DFT results

When Hf-site Zr in ScHf₂Co₄Si₄ [C2/m, no. 12] (site fraction 1/6) is calculated with EV93, the N(E) within ~0.4 eV of EF is 0.647 states/eV per atom.
We ran DFT-PBEsol on Y₂Sc₂In₂O [I4/mmm, no. 139] (remark: doubtful: the average over energy may be far from the value at the Fermi level itself, and can even change the other way) and found that its N(E) within ~0.4 eV of EF is 0.585 states/eV per atom.
When Na₂TcI₆ [R-3, no. 148] is calculated with DFT-HSE06 (remark: doubtful: the cells may be in different spin or electronic states, so their differences needn't come from the stated change), the N(E) within ~0.4 eV of EF is 0.616 states/eV per atom.
When Ba3SrNi2O8 [Amm2] is calculated with DFT-PBEsol, the mean separation ⟨d⟩ between strontium and its 9 closest neighbors is 2.660 Å.
We ran DFT-HSE06 on Cs4HClBr2 [P2/m] and found that its cell length a is 8.663 Å, its cell length b is 5.005 Å and its c-axis lattice parameter is 8.697 Å.
We ran r²SCAN+D3(BJ) on a (11-20) slab of VB₃ [R-3m, no. 166] (5.8 Å thick film) and found that its calculated band gap is 0.0 eV.
When a neutral O vacancy (site 2 of 3) in Ag2P2O7 [C2/m] (33-atom cell) is calculated with DFT-r2SCAN, the average outward breathing displacement of the defect's nearest neighbours is 0.379 Å and the largest host-atom relaxation distance is 0.396 Å.
We ran r²SCAN+rVV10 on a neutral Mo vacancy (site 1 of 2) in Mo3VSe8 [P-6m2] (36-atom cell) and found that its N(E) within ~0.4 eV of EF is 0.322 states/eV per atom, its spin polarisation near the Fermi level is -1.58 % and its highest spin magnetic moment among all atomic sites is 1.096 μB.
We ran DFT-HSE06 on the (100) surface of NiAsS [Pca21] (5.6 Å film) (remark: doubtful) and found that its calculated minimum direct band gap is 0.307 eV.
When a neutral vacant Ag site in MoPt₂Ag [P4/mmm, no. 123] (32 atoms/cell) is calculated with DFT-r2SCAN, the N(E) within ~0.4 eV of EF is 0.612 states/eV per atom.
We ran MACE-MPA-0 (machine-learned potential) on L10 VRh and found that its atomic volume is 14 Å³ per atom. In the lab, VRh (P4/mmm) shows a volume of 13.58 Å³/atom (diffraction).
When N-site F (next to 6 Mo) in NbMo₂CrN₄ [P3m1, no. 156] (site fraction 1/16) is calculated with MS0 (remark: doubtful: it includes the strain energy of another functional's geometry), the substitution energy E_sub is 1.0 eV.
We ran DFT-HSE06 on Ge-site Si in thortveitite-type indium digermanate (dopant: Si, 10%) and found that its cell length a is 6.655 Å, its cell length b is 8.831 Å, its c-axis lattice parameter is 4.928 Å, its mean distance between the dopant and its 4 nearest neighbours is 1.633 Å and its change in cell volume per atom is -0.911 %.
When a (110) slab of TiVO₄ [Pmma, no. 51] (7.9 Å thick film) is calculated with DFT-PBEsol, the mean NN distance is 1.792 Å, the distance between the top and bottom atomic planes of the slab is 7.154 Å and the shortest interatomic distance d_min is 1.697 Å.
We ran rVV10 on Sn-site Bi in HfSnS₄ [C2/m, no. 12] (site fraction 1/6) and found that its substitution energy E_sub is 0.6 eV.
We ran DFT-r2SCAN on Ra₂IrNiO₆ [Fm-3m, no. 225] and found that its calculated largest Eg near the Fermi energy is 0.458 eV and its calculated energy separation between the highest filled and lowest empty states is 0.458 eV.